Calculations on trigonal ScGaAl2N4 (space group P3m1) with DFT-LDA yield a theoretical minimum vertical band gap of 2.981 eV.

As measured, unstrained SnS2 (P-3m1) has a smallest direct gap of 2.88 eV (optical measurement). With GW (G₀W₀@PBE), we obtain for 2H-SnS2 (space group P-3m1) (+1% biaxial strain in the (0001) plane) a theoretical minimum vertical band gap of 2.266 eV.

Calculations on trigonal InGa2PAs2 (space group P3m1) with HSE03 yield a theoretical minimum vertical band gap of 0.388 eV.

With DFT-LDA, we obtain for tetragonal KHF2 (space group I4/mcm) a theoretical minimum vertical band gap of 7.294 eV.

Calculations on rhombohedral SrCdF4 (space group R-3m) with RPBE yield a theoretical minimum vertical band gap of 4.831 eV.

With r2SCAN meta-GGA, we obtain for tetragonal Cs2MgH2F2 (space group I4/mmm) (+3% uniaxial strain parallel to [001]) a theoretical minimum vertical band gap of 4.189 eV.

Calculations on monoclinic HfPtS2Se2 (space group P2/m) ([001]–[010] shear strain: +2.25%) with HSE03 yield a theoretical minimum vertical band gap of 1.342 eV.

Calculations on orthorhombic FeSeS (space group Pmn21) with HSE06 hybrid DFT yield a theoretical minimum vertical band gap of 2.183 eV.

In experiments on GaP (P63mc), the band gap is 2.19 eV (nanostructure, film, 10 K, photoluminescence excitation). With vdW-DF-cx, we obtain for wurtzite GaP (under 1.5 GPa) a theoretical minimum vertical band gap of 1.439 eV.

With optB86b-vdW, we obtain for orthorhombic WMo3S6Te2 (space group Imm2) ((010) biaxial strain, ε = +3%) (remark: doubtful: the gap is so narrow that the bands may be crossed or inverted) a theoretical minimum vertical band gap of 0.373 eV.

With r2SCAN+D3(BJ), we obtain for trigonal HfSSe (space group P3m1) ((0001) biaxial strain, ε = +1.5%) a theoretical minimum vertical band gap of 1.450 eV.

With PBE0, we obtain for rhombohedral NaYF2I2 (space group R3m) a theoretical minimum vertical band gap of 2.255 eV.